Computed values

With PBEsol, we obtain for HgCd$_{3}$MgO$_{5}$ (Cm) a N(E) within ~0.4 eV of E$_{F}$ of 0.134 states/eV per atom. With r2SCAN, we obtain for the (1 0 1) surface of HfSb$_{2}$ (hafnium diantimonide) (I4/mcm) (film 4.5 angstroms in thickness) a work function φ of 4.56 eV. Calculations on neutral V$_\text{P}$ in rock-salt scandium monophosphide (periodic cell with 32 atoms) with r2SCAN yield a N(E) within ~0.4 eV of E$_{F}$ of 0.218 states/eV per atom. Calculations on CdCl2-type CoCl2 (R-3m) with PBEsol (remark: doubtful: the gap is so narrow that the bands may be crossed or inverted) yield a calculated bandgap energy of 0.06 eV. When it is measured, the optical gap is 3.35 eV (single crystal, charge-transfer absorption edge). With PET-OMAD-S (machine-learned potential), we obtain for VScB$_{4}$ (P6/mmm) a G$_{VRH}$ of 215.8 GPa, a VRH-averaged elastic modulus E of 485.6 GPa, an elastic stiffness c11 of 559.1 GPa, an elastic stiffness c12 of 55.70 GPa, an elastic stiffness c13 of 94.07 GPa and an elastic stiffness c33 of 363.4 GPa. Calculations on the (11$\bar{2}$0) surface of Bi$_{2}$CaO$_{6}$ (P$\bar{3}$1m) (film 11.1 angstroms in thickness) with TPSS (remark: doubtful: it includes the strain energy of another functional's geometry) yield a γ$_{surf}$ of 0.96 J/m². With PBEsol, we obtain for Al$_{2}$Ag$_{2}$Co (I4mm) a speed of sound (shear waves, polycrystal) of 2.242 km/s and a Debye characteristic temperature from elastic data of 308.8 K. With r²SCAN+SOC, we obtain for a 2D sheet of Sn$_{2}$Ti$_{2}$NbS$_{10}$ (C2/m) (2-layer slab) (remark: doubtful: the cells may differ in a second way, such as a distortion that only some of them made, so their differences needn't come from the stated change) a work function φ of 5.92 eV.